Calculated properties

We ran PET-OMAD-S (machine-learned potential) on BeZn3Te4 (space group R3m) and found that its V/N is 27 Å^3/atom.
We ran HSE06 hybrid DFT on In$_2$Ga$_2$P$_3$Sb (space group Cmm2) and found that its computed bandgap is 0.7 eV.
When Ga$_2$B$_2$AsBi$_3$ (space group C2) is calculated with r2SCAN meta-GGA, the V/N is 24 Å^3/atom.
We ran AM05 on Cd$_2$PdCuP$_2$ (space group P-6m2) and found that its enthalpy of formation is 0.0 eV/atom.
When HfScZnGa (space group F-43m) is calculated with PET-OMAD-S (machine-learned potential) (remark: without LO-TO splitting), the maximum zone-center phonon frequency (no LO-TO splitting) is 235 1/cm.
We ran MACE-MPA-0 (machine-learned potential) on TiNiGe (space group Pnma) (+2% [010] uniaxial strain, lateral dimensions fixed) (remark: without LO-TO splitting) and found that its maximum zone-center phonon frequency (no LO-TO splitting) is 269 1/cm.
We ran EAM (force field) on Re (space group Pm-3n) and found that its V/N is 15 Å^3/atom. Measurements on Re (P63/mmc) find a volume of 14.71 Å³/atom (diffraction).
We ran PBEsol+DMFT on PdNiIn$_2$ (space group Fm-3m) and found that its computed bandgap is 0.0 eV.
We ran PET-OMAD-S (machine-learned potential) on Sc2CdSi2 (space group P4/mbm) and found that its compression modulus is 93 GPa.
We ran MS0 on Sc2Si (space group I4/mcm) and found that its V/N is 21 Å^3/atom.
When La$_3$SnN (space group Imm2) is calculated with DFT (PBEsol), the DOS within ~0.2 eV of E$_F$ is 0.696 states/eV per atom, the Voigt–Reuss–Hill shear modulus is 19.45 GPa, the modulus of elasticity (Hill average) is 52.06 GPa, the isotropically averaged Drude plasma energy is 2.743 eV, the direction-averaged ρλ is 23.98 10⁻¹⁶ Ω m² and the Poisson's ratio ν$_H$ in the Hill approximation is 0.339.
When TiNbAu (space group P4/nmm) is calculated with rev-vdW-DF2, the DOS within ~0.2 eV of E$_F$ is 0.935 states/eV per atom.